{"compound": "ordered Sr0.5Ca0.5PdCd2Si", "space_group": "C2", "method": "r2SCAN meta-GGA", "volume per atom [Å3/atom]": 21.8}
{"compound": "Sc2Se3 (scandium sesquiselenide)", "space_group": "Pnma", "method": "rev-vdW-DF2", "theoretical lowest direct bandgap [eV]": 0.168, "observed": "Sc2Se3 (Fddd): band gap 2.13 eV"}
{"compound": "Ni3Se4 (trinickel tetraselenide)", "space_group": "Fd-3m", "method": "r2SCAN meta-GGA", "theoretical energy band gap [eV]": 0.00, "observed": "Ni3Se4 (C2/m): band gap 0 eV (metallic, no gap)"}
{"compound": "MnB4", "space_group": "Immm", "system": "-2.4% biaxial strain in the (100) plane", "method": "v2-sregTM", "average DOS within approximately ±0.2 eV of the Fermi level [states/eV per atom]": 0.115, "spin polarization near E_F [%]": -27.13, "highest spin magnetic moment among all atomic sites [μ_B]": 0.612}